K2NiF4-type dicalcium silicate was studied in rigid-ion Morse (force field), where its volume equals 11.0 Å³ per atom. Experiment gives Ca2SiO4 (P21/c) a volume of 12.24 Å³/atom (diffraction).
Within SCAN, CrO₂Pt (C2/m) is found to have a density of states within about 0.4 eV of the Fermi level of 0.133 states/eV per atom and a largest spin moment on one atom of 2.788 μB.
tetragonal lead titanate (P4mm) was studied in GW (G₀W₀@PBE), where its calculated band gap equals 3.23 eV.
CHfNW (P3m1) was studied in PW91 (remark: doubtful: it includes the strain energy of another functional's geometry), where its formation energy equals -0.61 eV per atom.
Within PBE, Hg3Sb (Pmm2) (on the lattice of Ag3Sb) is found to have a density of states within about 0.2 eV of the Fermi level of 0.404 states/eV per atom.
Al₄AsGa₄P₇ (P3m1) (ε_[0001] = -0.5%, uniaxial) was studied in PBE0@PBE, where its calculated smallest direct gap equals 2.711 eV.
MgSnN2 (R3m) was studied in PBEsol, where its elastic constant C44 equals 43.91 GPa, its Poisson's ratio (Hill average) equals 0.303, its longitudinal speed of sound in a polycrystal equals 6.237 km/s, its transverse speed of sound in a polycrystal equals 3.316 km/s and its elastic Debye temperature equals 457.0 K.
Within r2SCAN, AlPO4 (I-4) (-2% biaxial strain in the (001) plane) is found to have a strain normal to the (001) plane of 0.924 %.